Simulation summary

Calculations on monoclinic CdPbSSe (#12) with N12-SX yield a computed band gap of 1.31 eV.

In experiments on SnHgCu2S4 (I-42m), the band gap is 0.9 eV (powder, diffuse reflectance). With vdW-DF, we obtain for stannite SnHgCu2S4 a computed band gap of 0.00 eV.